{"formula": "LiAlNCl", "sg": "R3m", "xc": "HSE06@PBE", "theoretical smallest direct gap [eV]": 5.737}
{"formula": "KMgP", "sg": "P4/nmm", "xc": "DFT-PBE", "theoretical smallest direct gap [eV]": 1.711}
{"formula": "LaNaO6Ti2", "sg": "P4/mmm", "xc": "PW91", "theoretical smallest direct gap [eV]": 2.208}
{"formula": "CsP2S6Tl", "sg": "Imm2", "case": "(100) plane strained biaxially by +2.4%", "xc": "DFT-PBE", "theoretical smallest direct gap [eV]": 1.746}
{"formula": "wurtzite ClCu", "sg": "P63mc", "xc": "B3PW91", "theoretical smallest direct gap [eV]": 2.104, "measured": "ClCu (F-43m): band gap = 3.5 eV (direct, approximate)"}
{"formula": "AgCl6Cs2In", "sg": "Fm-3m", "case": "at the lattice parameters of Cs2AgInBr6", "xc": "DFT-r2SCAN", "theoretical smallest direct gap [eV]": 1.901}
{"formula": "cubic O2Zr", "xc": "PBE+U", "theoretical smallest direct gap [eV]": 3.850, "measured": "O2Zr (monoclinic, P21/c): smallest direct gap = 5.3 eV (electron energy loss spectroscopy)"}
{"formula": "Cd3SeTe2", "sg": "I-4m2", "xc": "GW (G0W0 from PBE)", "theoretical smallest direct gap [eV]": 1.138}
{"formula": "BiS3Sb", "case": "sheet, at the lattice parameters of BiSbSe3", "xc": "DFT-PBE", "theoretical smallest direct gap [eV]": 1.173}
{"formula": "O3SrZr", "sg": "Imma", "xc": "DFT-PBEsol", "theoretical smallest direct gap [eV]": 3.616}
{"formula": "Al2CeO6Pb", "sg": "R32", "case": "-3.6% (0001) biaxial strain, out-of-plane dimension fixed", "xc": "DFT-HSE06", "remark": "doubtful: the step to a band edge, which was taken from another method's bands, may not hold here", "theoretical smallest direct gap [eV]": 1.111}
{"formula": "YGe2TaO6", "sg": "P4/mmm", "xc": "HSE06@PBE", "theoretical smallest direct gap [eV]": 2.458}
{"formula": "anatase (O2Ti)", "case": "(100) plane strained biaxially by -0.8%", "xc": "DFT (LDA)", "theoretical smallest direct gap [eV]": 2.373, "measured": "unstrained O2Ti (anatase, I41/amd): smallest direct gap = 3.98 eV (experiment quoted from earlier work)"}
{"formula": "C5Si4Sn", "sg": "R3m", "case": "pressure: 3 GPa", "xc": "GFN1-xTB (tight binding)", "theoretical smallest direct gap [eV]": 2.715}
{"formula": "ZnO", "sg": "F-43m", "xc": "DFT-PBEsol", "theoretical smallest direct gap [eV]": 0.574, "measured": "band gap = 3.27 eV (zinc blende)"}
{"formula": "LuNaS2", "sg": "R-3m", "xc": "DFT-PBE", "theoretical smallest direct gap [eV]": 3.243}
{"formula": "HfGeO4", "sg": "P-4m2", "xc": "GW (G0W0 from PBE)", "theoretical smallest direct gap [eV]": 1.915}
{"formula": "artroeite (AlF3H2O2Pb)", "case": "(001) plane strained biaxially by +1.2%", "xc": "AM05", "theoretical smallest direct gap [eV]": 4.662}
{"formula": "MgO4Zn3", "sg": "Amm2", "case": "-3.6% strain along [010], no Poisson relaxation", "xc": "HSE06@PBE", "theoretical smallest direct gap [eV]": 3.048, "measured": "Mg0.25Zn0.75O (alloy, wurtzite, P63mc): band gap = 3.8 eV (film, 300 K, optical absorption)"}
{"formula": "HfO6Pb2Ti", "sg": "P4mm", "xc": "DFT-PBE", "theoretical smallest direct gap [eV]": 2.830}
{"formula": "SnSi5", "sg": "P21/m", "xc": "GW (G0W0 from PBE)", "theoretical smallest direct gap [eV]": 0.766}
{"formula": "Ge2MgO5Zr", "sg": "P3m1", "xc": "rVV10", "theoretical smallest direct gap [eV]": 1.064}
{"formula": "O6Ti2Zr", "sg": "C2", "case": "+1.5% (100) biaxial strain, out-of-plane dimension fixed", "xc": "DFT-PBEsol", "theoretical smallest direct gap [eV]": 3.720}
{"formula": "CuSbS2", "sg": "Pnma", "xc": "PBE+D3(BJ)", "theoretical smallest direct gap [eV]": 0.992, "measured": "smallest direct gap = 1.41 eV (orthorhombic chalcostibite, powder, UV-VIS-NIR diffuse reflectance)"}
{"formula": "AsI3", "sg": "R-3", "case": "+2% [1-100] uniaxial strain", "xc": "DFT (LDA)", "theoretical smallest direct gap [eV]": 2.063}
{"formula": "HfO8Ti2Zr", "sg": "C222", "case": "(001) plane strained biaxially by +1.5%", "xc": "PBEsol+U", "theoretical smallest direct gap [eV]": 2.739}
{"formula": "B4N7Sc3", "sg": "Cm", "case": "pressure: 2 GPa", "xc": "PBE0", "theoretical smallest direct gap [eV]": 2.865}
{"formula": "N2Na2Th", "sg": "P-3", "case": "pressure: 6 GPa", "xc": "HSE06+D4", "remark": "doubtful: a label or description may not fit the structure that was computed", "theoretical smallest direct gap [eV]": 3.136}
{"formula": "GeS", "sg": "P63mc", "case": "pressure: 2 GPa", "xc": "DFT-r2SCAN", "theoretical smallest direct gap [eV]": 1.456, "measured": "GeS (Pnma) at ambient pressure: smallest direct gap = 1.7 eV (single crystal, 20 K, photoreflectance)"}
{"formula": "AgBiO2", "sg": "R-3m", "xc": "DFT (LDA)", "theoretical smallest direct gap [eV]": 1.996}
{"formula": "Sc4In3N7", "sg": "R-3m", "case": "R-3m order with 14% unlike pairs", "xc": "DFT-r2SCAN", "theoretical smallest direct gap [eV]": 1.396}
{"formula": "Ga2TeSe", "sg": "P-6m2", "case": "-2.4% biaxial strain in the (0001) plane", "xc": "SCAN", "theoretical smallest direct gap [eV]": 0.786, "measured": "GaTe0.5Se0.5 (alloy, monoclinic, C2/m): band gap = 1.8 eV (nanostructure, photoluminescence)"}